Crystal	Symmetry	Functional	Volume per atom [Å3/atom]	experiment
La2S3	C2/m	PET-MAD-S 1.6 (machine-learned potential)	31	La2S3 (Pnma): volume = 25.78 Å³/atom (diffraction)
Ag6CsRbTe4	C2/m	HISS	39	-